Calculated properties

NaGaO2 (Pna21) | ensemble Monte Carlo (on r2SCAN's valleys corrected by HSE06) (remark: still rising where the simulation ends) | electron v$_{d}$,max: 2.25 10⁷ cm/s
orthorhombic cadmium metastannate (CdSnO$_{3}$) (Pnma) | DFT-HSE06 | calculated band gap: 2.64 eV; vs experimental value: optical gap 3.0 eV (at an unstated temperature)
hexagonal Sb2Te (P-3m1), wavelength: 633, thickness: 10 | r2SCAN+rVV10 | α$_{sol}$ (flat surface): 31 % | light transmittance τ$_{v}$ of a layer of thickness 10 nm under daylight illumination: 9 % | width of the photon-energy range with indefinite permittivity: 0.00 eV | difference in reflectivity between polarization directions at a wavelength of 633 nm: 1 points | average 400–700 nm optical absorption per particle volume for a small spherical nanoparticle in water: 7.2 μm² per μm³ | average 700–1350 nm optical absorption per particle volume for a small spherical nanoparticle in water: 1.9 μm² per μm³
monoclinic Gd$_{2}$GeO$_{5}$ (P2$_{1}$/c) | DFT-r2SCAN (remark: the magnetic order is undecided) | maximum on-site magnetic moment: 6.86 Bohr magnetons | saturation magnetisation μ_0M_s: 0.00 T | ferromagnetic stabilization energy relative to the lowest competing magnetic order: -2 meV per magnetic atom
tetragonal YRh$_{2}$Si$_{2}$ (I4/mmm) | DFT-r2SCAN | heat of formation: -1.19 eV per atom
monoclinic Li$_{2}$P$_{2}$S$_{6}$ (C2/m) | DFT-HSE06 | calculated E$_{g}$ (direct): 3.20 eV
thortveitite (scandium disilicate) (C2/m) | DFT-r2SCAN (remark: without LO-TO splitting) | top zone-centre optical mode: 1159 cm-1
cubic lead magnesium tungstate | DFT-r2SCAN | electronic contribution to the dielectric constant: 5.94 | frequency of the lowest-lying optic mode at the zone centre: -126 cm-1 | maximum phonon frequency ω$_{max}$ at Γ (with NAC): 849 cm-1
orthorhombic nickel tellurite (NiTeO$_{3}$) (Pnma), (001) slab | r2SCAN+U | specific surface energy: 0.43 J/m^2
AgRhS2 (P21/m), (100) surface | r2SCAN+rVV10 | ionization energy: 5.57 eV
(331)-oriented cubic ZrNi$_{4}$Pt surface (F$\bar{4}$3m) | DFT-r2SCAN | specific surface energy: 2.47 J/m^2
orthorhombic bismuth oxyfluoride (BiOF) (Pbcm) | r2SCAN with independent particles and HSE06's gap, at long wavelengths | static birefringence Δn (IPA): 0.092 | zero-frequency IPA refractive index n(0): 2.11; vs experimental value: BiOF (zavaritskite, P4/nmm): refractive index 2.213 (at 589 nm)